Calculated properties

## YAl in #63
PBEsol results
theoretical band gap: 0.00 eV

## RhAu$_{2}$Zn$_{3}$ in #123
r2SCAN results
theoretical band gap: 0.00 eV

## ScInSe$_{2}$ in #194
GW (G0W0 from HSE06) results
theoretical band gap: 0.56 eV

## magnesium gallium selenide in #82, lattice parameters set to MgAl$_{2}$Se$_{4}$ values
DD-r²SCANH results
theoretical band gap: 3.41 eV
observed: unstrained MgGa2Se4 (defect chalcopyrite-like, tetragonal, I-4): band gap 2.96 eV (powder, 300 K, UV-Vis-NIR diffuse reflectance)

## orthorhombic barium disilicide, biaxial ε$_{∥}$ = +1.6%, (010) plane
GLLB-SC results
theoretical band gap: 1.79 eV
observed: unstrained BaSi2 (orthorhombic, BaSi2 type, Pnma): band gap 1.3 eV (300 K, indirect; one of two listed values)

## CdZn$_{2}$O$_{3}$ in #186
PBEsol results
remark: doubtful: the gap is so narrow that the bands may be crossed or inverted
theoretical band gap: 0.08 eV

## HfZr$_{5}$Rh$_{4}$Cu$_{2}$ in #107, biaxial ε$_{∥}$ = +1.5%, (110) plane
HISS results
theoretical band gap: 0.00 eV

## Al$_{5}$P$_{3}$As$_{2}$ in #5
HSE06 results
theoretical band gap: 2.19 eV

## Sc$_{2}$GaP in #63, biaxial ε$_{∥}$ = +0.5%, (001) plane
PBEsol results
theoretical band gap: 0.00 eV

## PbS in F-43m
MS1 results
theoretical band gap: 0.99 eV
observed: PbS (Fm-3m): band gap 0.42 eV (300 K)

## Cu2Ba2STeSe in Cm, biaxially strained by +2% in the (001) plane
r2SCAN results
theoretical band gap: 1.15 eV

## YZnPO in R-3m, +4.5% shear strain between [1-100] and [11-20]
r²SCAN+rVV10 results
theoretical band gap: 1.20 eV

## SICl in #1, lattice parameters set to SeICl values
GW (G0W0 from HSE06) results
theoretical band gap: 3.46 eV

## silver aluminum sulfide in #156, (11$\bar{2}$0)-plane biaxial strain: -2.4%, cell clamped out of plane
SOGGA results
theoretical band gap: 1.62 eV
observed: unstrained AgAlS2 (I-42d): band gap 3.13 eV (single crystal, room-temperature gap)

## Au$_{2}$BrI in #113
GW (G0W0 from HSE06) results
theoretical band gap: 2.53 eV

## germanium disulfide in #4
r2SCAN results
theoretical band gap: 2.16 eV
observed: GeS2 (phase not stated): band gap 3.4 eV

## SnGeO$_{4}$ in #47, +4.5% strain along the [100] axis, no transverse cell relaxation
optB86b-vdW results
theoretical band gap: 0.37 eV

## Be$_{3}$ZnS$_{2}$Se$_{2}$ in #160, (0001)-plane biaxial strain: -4.5%, cell clamped out of plane
B1WC results
theoretical band gap: 1.99 eV

## Sr$_{2}$Sn$_{3}$O$_{8}$ in #12
HSE06 results
theoretical band gap: 4.15 eV

## MgCdHgTe$_{3}$ in #8
HSE06 results
theoretical band gap: 1.49 eV

## ZrSi2CGe2 in Imm2, +3% biaxial strain in the (100) plane
v2-sregTM results
theoretical band gap: 0.00 eV

## In$_{3}$NAsSb in #156
MS2 results
theoretical band gap: 0.00 eV

## KLiMg$_{2}$As$_{2}$ in #99
M06-HF results
theoretical band gap: 5.68 eV

## Sc$_{3}$Sb$_{2}$ in #166
M06-SX results
theoretical band gap: 0.00 eV